{"formula": "Sr3CaO4", "sg": "P-43m", "xc": "rigid-ion Morse (force field)", "modulus of rigidity (Hill average) [GPa]": 5.92, "isotropic Young's modulus in the Voigt–Reuss–Hill (VRH) scheme [GPa]": 17.13, "max. Γ phonon freq. (computed cell) [cm⁻¹]": 429.7, "CaO–SrO mixing energy (F-43m endmembers as reference) [meV atom⁻¹]": 6.051, "Poisson's ratio (Hill)": 0.448, "longitudinal wave velocity of the polycrystalline aggregate [km s⁻¹]": 4.234}
{"formula": "AlAs (aluminum arsenide)", "sg": "P4_2/mnm", "xc": "PBEsol", "wavenumber of the lowest-lying optical phonon at the Brillouin zone centre (negative if imaginary) [cm⁻¹]": 25.61, "isotropic average of the lattice thermal conductivity tensor at room temperature [W/m·K]": 22.84, "lattice thermal conductivity κ⊥ (normal to c) at room temperature [W/m·K]": 19.46, "lattice contribution to the c-axis thermal conductivity at room temperature [W/m·K]": 29.61, "isotopically pure lattice thermal conductivity κ_pure at room temperature, averaged over x, y and z [W/m·K]": 22.84, "experimental value": "AlAs (F-43m): thermal conductivity = 84 W/(m K) (bulk, approximate value), thermal conductivity = 0.91 W/(cm K); AlAs (zincblende, F-43m): thermal conductivity = 0.91 W/(cm K), or 91 W/(m K) (300 K)"}
{"formula": "Bi3AlSe6 (bismuth aluminum selenide)", "sg": "R3m", "xc": "r2SCAN+D3(BJ)", "mean atomic volume [Å^3/atom]": 27.0}
{"formula": "VCrPt4 intermetallic", "sg": "Pmmm", "case": "-3% uniaxial strain parallel to [010]", "xc": "PBEsol", "density of states within about 0.2 eV of the Fermi energy [states/eV per atom]": 0.780, "spin polarisation in the vicinity of the Fermi level [%]": 11.81, "highest spin moment of any atom [μ_B]": 1.140, "strain energy [meV atom⁻¹]": 9.262, "σ (uniaxial, tension positive) [GPa]": -6.870}
{"formula": "Ag2AuTlTiSe4", "sg": "P-42m", "xc": "LDA", "remark": "doubtful: it includes the strain energy of another functional's geometry", "ΔHf [eV/atom]": -0.35}
{"formula": "ScZrRuPt intermetallic", "sg": "F-43m", "case": "+2% (001) biaxial strain, out-of-plane dimension fixed", "xc": "SOGGA", "density of states within about 0.2 eV of the Fermi energy [states/eV per atom]": 0.732, "mean magnitude of the group velocity on the Fermi surface [10⁵ m/s]": 4.429, "strain energy [meV atom⁻¹]": 13.70, "average of the two in-plane principal stresses (tension taken as positive) [GPa]": 6.355}
{"formula": "BAlNAs", "sg": "R3m", "xc": "HSE06", "ΔHf [eV/atom]": -0.18}
{"formula": "ZrWS4 (zirconium tungsten sulfide)", "sg": "Cm", "xc": "rVV10", "remark": "without LO-TO splitting", "ω_max(Γ) [cm⁻¹]": 377}
{"formula": "AgIn2Au", "sg": "I4mm", "xc": "PBEsol", "c-axis unscreened plasma energy [eV]": 7.081, "direction-averaged resistivity scaling figure of merit (ρ0λ) [10⁻¹⁶ Ω m²]": 11.24, "resistivity–mean free path product in the basal plane [10⁻¹⁶ Ω m²]": 10.86, "ρλ along the c-axis [10⁻¹⁶ Ω m²]": 12.09, "Poisson's ratio (Hill)": 0.401, "longitudinal wave velocity of the polycrystalline aggregate [km s⁻¹]": 2.889}
{"formula": "HfIrCu intermetallic", "sg": "Cmcm", "xc": "r2SCAN", "density of states within about 0.2 eV of the Fermi energy [states/eV per atom]": 0.561}
{"formula": "WSCl4", "sg": "P-1", "case": "at a pressure of 1 GPa", "xc": "r2SCAN+D3(BJ)", "mean atomic volume [Å^3/atom]": 24.2, "experimental value": "WSCl4 (P-1) at ambient pressure: volume = 26.27 Å³/atom (diffraction)"}
{"formula": "TiVC (titanium vanadium carbide)", "sg": "I-42d", "xc": "PET-MAD-S 1.6 (machine-learned potential)", "modulus of rigidity (Hill average) [GPa]": 98.40, "isotropic Young's modulus in the Voigt–Reuss–Hill (VRH) scheme [GPa]": 255.2, "elastic modulus C11 [GPa]": 401.0, "elastic modulus C12 [GPa]": 76.15, "elastic modulus C13 [GPa]": 136.7, "elastic modulus C33 [GPa]": 384.9}
{"formula": "Li2TiO3 (lithium titanium oxide)", "sg": "Cmmm", "xc": "r2SCAN", "lattice constant a [Å]": 3.972, "unit-cell edge length b [Å]": 9.344, "length of lattice vector c [Å]": 2.968, "mass density [g/cc]": 3.308, "⟨dNN⟩ [Å]": 1.960, "mean bond length at the Ti site for 6-fold coordination [Å]": 1.970, "experimental value": "Li2TiO3 (C2/c): density = 3.42 g/cm³"}
{"formula": "In2B2N3As", "sg": "Pmm2", "xc": "PET-OMat-S (machine-learned potential)", "ΔHf [eV/atom]": 0.06}
{"formula": "WSnS2Se2", "sg": "P-6m2", "xc": "LDA", "mean atomic volume [Å^3/atom]": 20.2}
{"formula": "RbNa2BN2", "sg": "I4/mmm", "xc": "PBEsol", "effective mass of electrons [m₀]": 0.39}
{"formula": "InGaAl2N4 (indium gallium aluminum nitride)", "sg": "I-42m", "xc": "HSE06", "calculated smallest direct gap [eV]": 3.137}
{"formula": "Cs2NaAlBr6 (cesium sodium aluminum bromide)", "sg": "Fm-3m", "xc": "LDA", "remark": "doubtful", "mh* (harmonic average over directions) [m₀]": 1.037}
{"formula": "WC-type ZrS", "case": "+2% (10-10) biaxial strain, out-of-plane dimension fixed", "xc": "HSE06", "remark": "without LO-TO splitting", "ω_max(Γ) [cm⁻¹]": 315}
{"formula": "MgCdHg2Se4", "sg": "Cm", "xc": "MGGAC", "mh* (harmonic average over directions) [m₀]": 0.281}
{"formula": "ScTiP2 (scandium titanium phosphide)", "sg": "R-3m", "case": "at a pressure of 5 GPa", "xc": "HSE06", "density of states within about 0.2 eV of the Fermi energy [states/eV per atom]": 0.402, "mean magnitude of the group velocity on the Fermi surface [10⁵ m/s]": 5.642}
{"formula": "Ni9InSb2", "sg": "P-3m1", "xc": "PBEsol", "density of states within about 0.4 eV of the Fermi energy [states/eV per atom]": 0.665}
{"formula": "LuSbO4", "sg": "P2/c", "xc": "PET-OMAD-S (machine-learned potential)", "remark": "without LO-TO splitting", "ω_max(Γ) [cm⁻¹]": 690}
{"formula": "Pd2InF8", "sg": "C2/m", "xc": "HSE06", "elastic-constant Debye temperature TD [K]": 274.9}
{"formula": "AlGa3O4F4", "sg": "P-6m2", "xc": "r2SCAN", "ε(0)": 10.0}
{"formula": "Lu2ScCo3C6 (lutetium scandium cobalt carbide)", "sg": "C2", "xc": "PBEsol", "mean atomic volume [Å^3/atom]": 10.8}
{"formula": "Cs4NaLi3Se4 (cesium sodium lithium selenide)", "sg": "I-42m", "xc": "mBJ", "mh* (harmonic average over directions) [m₀]": 1.377}
{"formula": "YNiB2 (yttrium nickel boride)", "sg": "Amm2", "case": "+2.25% strain along the [100] axis, no transverse cell relaxation", "xc": "PBEsol", "remark": "without LO-TO splitting", "ω_max(Γ) [cm⁻¹]": 1000}
{"formula": "CaSiF6", "sg": "Fm-3m", "xc": "r2SCAN+D4", "remark": "doubtful", "mh* (harmonic average over directions) [m₀]": 4.775}
{"formula": "In4PSb3", "sg": "P3m1", "case": "on the lattice of In4AsSb3", "xc": "r2SCAN", "remark": "without LO-TO splitting", "ω_max(Γ) [cm⁻¹]": 289}
{"formula": "L12 TiIr3", "sg": "Pm-3m", "case": "biaxially strained by -2% in the (111) plane", "xc": "HSE06", "mean atomic volume [Å^3/atom]": 13.7, "experimental value": "unstrained TiIr3 (Pm-3m): volume = 14.21 Å³/atom (diffraction)"}
{"formula": "PbSnSSe", "sg": "R3m", "case": "-0.8% uniaxial strain parallel to [1-100]", "xc": "CHGNet 0.3.0 (machine-learned potential)", "strain energy [meV atom⁻¹]": 0.059, "σ (uniaxial, tension positive) [GPa]": -0.078}